Simulation summary

Co6 Mo1 Ti1 (#187)
functional: EAM (force field)
volume: 12.4 Å³/atom

C4 Ge1 Sn1 Ta4 (#82)
functional: MACE-MPA-0 (machine-learned potential)
remark: doubtful: it relaxed to a cell whose proportions differ from the given one's by over 8%
volume: 16.2 Å³/atom

AuAlSnSe4 (P1)
functional: DFT-LDA
volume: 24.5 Å³/atom

Al3 Co1 Ti2 (#166)
functional: SevenNet-l3i5 (machine-learned potential)
volume: 14.7 Å³/atom

K2 S7 Se1 Sn4 (#1), biaxially strained by +2% in the (010) plane
functional: HSE06 hybrid DFT
volume: 31.9 Å³/atom

Cd5 Mg1 S4 Te2 (#156)
functional: PBEsol+D3(BJ)
volume: 26.4 Å³/atom

Hf2 S4 Se2 Ti1 (#8), biaxially strained by +0.5% in the (001) plane
functional: HSE06+D3
volume: 22.8 Å³/atom

Ca1 Ni1 Sb2 (#129)
functional: SevenNet-0 (machine-learned potential)
volume: 23.4 Å³/atom

theta-dinickel silicide
functional: DFT (PBEsol)
volume: 10.6 Å³/atom
measured: volume = 10.51 Å³/atom (diffraction)

Pt2Ni2GeSi3 (Pm)
functional: DFT (PBEsol)
volume: 13.6 Å³/atom

Ca2 S2 Se2 Zr1 (#139), at p = 1 GPa
functional: DFT (PBEsol)
volume: 24.7 Å³/atom

H6 K1 Mn1 Na1 (#216)
functional: WC
volume: 12.8 Å³/atom

NbPt3 (Pmmn), +1% biaxial strain in the (100) plane
functional: DFT (PBEsol)
volume: 15.5 Å³/atom
measured: unstrained NbPt3 (P21/m): volume = 15.35 Å³/atom (diffraction)

Ag3 Sr1 (#59)
functional: r2SCAN meta-GGA
volume: 24.3 Å³/atom

Ba1 Cu4 Sr2 (#71)
functional: HSE06 hybrid DFT
volume: 28.0 Å³/atom

Zr3VSi4C8 (P1)
functional: SevenNet-l3i5 (machine-learned potential)
volume: 12.5 Å³/atom